- Mn3Ir (P63/mmc), under uniaxial strain of -2.25% in the [1-100] direction: PET-OMAD-S (machine-learned potential) V/N 11.1 Å^3/atom
- KHgCl3 (Pm-3m): optB88-vdW V/N 30.2 Å^3/atom
- LaPt2Si2 (I4/mmm): DFT (PBEsol) calculated density 10.86 g/cm^3, mean nearest-neighbour (NN) spacing 2.610 angstrom, unit-cell parameter a 4.238 angstrom, c lattice constant 9.969 angstrom, average La-site bond length (16 nearest neighbors) 3.253 angstrom
- InGa2Al3Sb6 (P31m), uniaxially strained by -3.6% along [0001], zero transverse strain: DFT (PBE) mean nearest-neighbour (NN) spacing 2.661 angstrom, min. In–1NN distance 2.801 angstrom, distance from indium to the furthest atom in its first coordination sphere 2.816 angstrom
- W3TaSi5 (Cm): optB88-vdW calculated E_gap 0.00 eV
- HfZr2N3 (P-6m2), -0.5% equibiaxial strain in (0001): RPBE density of states N(E) averaged over approximately EF ± 0.4 eV 0.259 states/eV per atom
- Zr4WC5 (R-3m): LDA (VWN) density of states N(E) averaged over approximately EF ± 0.2 eV 0.245 states/eV per atom
- TlGaTe2, two-dimensional crystal: DFT (PBEsol) mean nearest-neighbour (NN) spacing 2.693 angstrom, out-of-plane distance between the outermost atoms 5.332 angstrom, unit-cell parameter a 4.191 angstrom, average Tl-site bond length (4 nearest neighbors) 2.790 angstrom
- HfSnS2Se2, sheet, +1.5% biaxial strain in its plane: DFT (PBEsol) strain energy 4.407 meV per atom, mean in-plane stress (σxx + σyy)/2 (negative in compression) 1.206 N/m
- La3Ni2B2N3 (I4/mmm), +1.2% equibiaxial strain in (001): DFT-LDA calculated E_gap 0.00 eV [experimental value: unstrained La3Ni2B2N3 (I4/mmm): band gap = 0 eV (a metal, no gap)]
- Ti2CN (C2/m): PET-OMat-S (machine-learned potential) energy relative to the Cm ordering 1.903 meV per atom
- YInN2 (P4/mmm), +2% equibiaxial strain in (001): DFT (PBE) V/N 14.4 Å^3/atom
- ZrMo2Cr (P2/m): SevenNet-0 (machine-learned potential) (remark: doubtful: it relaxed to a cell whose proportions differ from the given one's by over 8%) E_f 0.09 eV per atom
- tetragonal PbTiO3 (P4mm): GW (G0W0 from PBE) calculated E_gap 3.28 eV
- In3Cu5O4 (C2): DFT (PBEsol) unit-cell parameter a 5.879 angstrom, unit-cell parameter b 7.457 angstrom, c lattice constant 8.675 angstrom, calculated density 6.381 g/cm^3, mean nearest-neighbour (NN) spacing 1.940 angstrom, interaxial angle β in the conventional cell 96.42 deg
- cubic LaAlO3 (Pm-3m): DFT (PBEsol) total energy with respect to the R-3c structure 5.39 meV per atom
- YAsSe2Te2 (P-6m2): PBE+D3(BJ) E_f -0.55 eV per atom
- InAl2Sb3 (I-4m2): DFT (PBE) V/N 32.3 Å^3/atom
- La2O3 (P-4m2), in the Gd2O3 lattice: DFT (PBE) calculated lowest direct band-gap energy E_dir 2.410 eV [experimental value: La2O3 (C-form, Ia-3): optical gap = 5.6 eV (film, onset of strong absorption, UV absorption edge)]
- Ag2TaNbO6 (P4/m): MACE-MPA-0 (machine-learned potential) K0 160 GPa
- Mg3ZnO4 (Pm-3m): SevenNet-0 (machine-learned potential) V/N 9.8 Å^3/atom
- PtSn4 (Ccce), under uniaxial strain of +3% in the [001] direction: MS2 density of states N(E) averaged over approximately EF ± 0.2 eV 0.298 states/eV per atom
- HfZrTi2O8 (C2/m), under uniaxial strain of -2.25% in the [001] direction: DFT (PBE) calculated lowest direct band-gap energy E_dir 2.175 eV
- HfS2, sheet, +1.5% biaxial strain in its plane: PET-OMat-S (machine-learned potential) strain energy 5.077 meV per atom, mean in-plane stress (σxx + σyy)/2 (negative in compression) 1.350 N/m